First-principles data

compound; symmetry; system; lab value; theory; remark; result
9R-BaRuO3; -; -; volume = 13.78 Å³/atom (diffraction); PBEsol; -; mean atomic volume 13 Å3/atom
YbNi2B2C; #139; -; -; LDA; doubtful: it includes the strain energy of another functional's geometry; heat of formation -0.5 eV atom⁻¹
Ti5Co7; P-3m1; (10-10) surface, 4.1 Å film; -; MACE-MPA-0 (machine-learned potential); -; specific surface energy 2.3 J/m^2
CuAu11Si2; #8; far pair; -; LDA; -; D(E) averaged from about 0.4 eV below to about 0.4 eV above EF 0.293 states/eV per atom
AuAl; #62; (100)-oriented surface, 9.3 Å film; -; v2-sregTM; -; E_vac − EF 4.3 eV
ScBiSe3; #11; -; -; HSEsol; -; calculated E_gap 1.5 eV
TaNbRu; #42; -; -; RPA@r2SCAN; -; ΔE_mix vs. I4/mmm Ta2Ru and I4/mmm Nb2Ru -1.920 meV per atom
IrRh2In4; #166; -; -; r²SCAN; -; D(E) averaged from about 0.2 eV below to about 0.2 eV above EF 0.487 states/eV per atom
Ba2HgO2Br2; #12; -; -; mBEEF; doubtful; orientationally averaged effective hole mass (harmonic average) 3.166 m_e
ScPtGa; #62; (010)-oriented surface, 8.7 Å film; -; PBEsol; -; E_vac − EF 4.4 eV
BaMg2Ag4Zn; R-3m; (11-20) surface, 9.2 Å film; -; HSE06; doubtful; D(E) averaged from about 0.2 eV below to about 0.2 eV above EF 0.382 states/eV per atom
Ga7AlAs8; #146; Si dopant on a Ga site (SiGa) (site 3 of 3), 1 in 14; -; vdW-DF-cx; doubtful: the moment doesn't fit the electron count, so bands are partly filled on this k-mesh; "cell spin magnetic moment 0.848 Bohr magnetons; maximum local spin moment 0.152 Bohr magnetons"